First-principles data

* MoVP2 (Imm2): PBEsol density of states N(E) averaged over approximately EF ± 0.2 eV 0.519 states/eV per atom, average electron speed at the Fermi level 3.745 10⁵ m/s
* MnCoSe (F-43m), cell parameters taken from MnCoTe: PBEsol density of states N(E) averaged over approximately EF ± 0.2 eV 0.721 states/eV per atom, average electron speed at the Fermi level 2.385 10⁵ m/s, spin polarisation of the electronic states near the Fermi level 95.27 %, maximum spin magnetic moment on a single atom 3.596 μB
* YRu3Si2 (P6/mmm): PBEsol (remark: doubtful) density of states N(E) averaged over approximately EF ± 0.2 eV 0.794 states/eV per atom
* ordered In0.75Ga0.25 (Cmmm), under 4 GPa pressure: PBE density of states N(E) averaged over approximately EF ± 0.2 eV 0.434 states/eV per atom
* AgCuAl2 (P-3m1): PBEsol density of states N(E) averaged over approximately EF ± 0.2 eV 0.385 states/eV per atom, average electron speed at the Fermi level 10.10 10⁵ m/s
* InBNAs (P3m1): LDA density of states N(E) averaged over approximately EF ± 0.2 eV 0.380 states/eV per atom
* NaLi2 (Fd-3m), at 2.5 GPa: PBE density of states N(E) averaged over approximately EF ± 0.2 eV 0.456 states/eV per atom
* CoPd2Ni3 (Amm2), -2.4% biaxial strain in the (001) plane: vdW-DF-cx density of states N(E) averaged over approximately EF ± 0.2 eV 1.354 states/eV per atom, spin polarisation of the electronic states near the Fermi level -75.39 %, maximum spin magnetic moment on a single atom 1.826 μB
* VN (P63/mmc), biaxially strained by +1% in the (0001) plane, cell otherwise fixed: RPBE density of states N(E) averaged over approximately EF ± 0.2 eV 0.396 states/eV per atom, average electron speed at the Fermi level 2.804 10⁵ m/s
* MoN (P63/mmc): LDA density of states N(E) averaged over approximately EF ± 0.2 eV 0.373 states/eV per atom
* TiWN2 (P3m1): PBEsol density of states N(E) averaged over approximately EF ± 0.2 eV 0.224 states/eV per atom, average electron speed at the Fermi level 2.538 10⁵ m/s
* Mo2N (R-3m), -2.25% biaxial strain parallel to (0001): PW91 density of states N(E) averaged over approximately EF ± 0.2 eV 0.564 states/eV per atom, average electron speed at the Fermi level 4.069 10⁵ m/s
* D022 Mn3Ga (I4/mmm): revPBE density of states N(E) averaged over approximately EF ± 0.2 eV 0.802 states/eV per atom, average electron speed at the Fermi level 2.963 10⁵ m/s, spin polarisation of the electronic states near the Fermi level -49.87 %, maximum spin magnetic moment on a single atom 2.651 μB; vs expt.: ordered moment 2 μB (powder, for Mn, neutron diffraction)
* W3GeSi5 (Cm): rSCAN (remark: doubtful) density of states N(E) averaged over approximately EF ± 0.2 eV 0.081 states/eV per atom
* Ag2CoIn3Sn2 (Pm): TPSS density of states N(E) averaged over approximately EF ± 0.2 eV 0.546 states/eV per atom
* HfC (P63/mmc): PBEsol density of states N(E) averaged over approximately EF ± 0.2 eV 0.090 states/eV per atom